Calculated properties

MgMnSi (space group P4/nmm, no. 129) (+1.2% uniaxial strain along [001]) was studied in HSE06, where its magnetic moment equals 1.08 μB per atom.
Within PET-OMAD-S (machine-learned potential), AgBi2S3Cl (space group P21/m, no. 11) (+2% biaxial strain in the (001) plane) is found to have an average volume per atom of 22.9 Å³ per atom. Experimentally, unstrained AgBi2S3Cl (P21/m) has a volume of 23.39 Å³/atom (diffraction).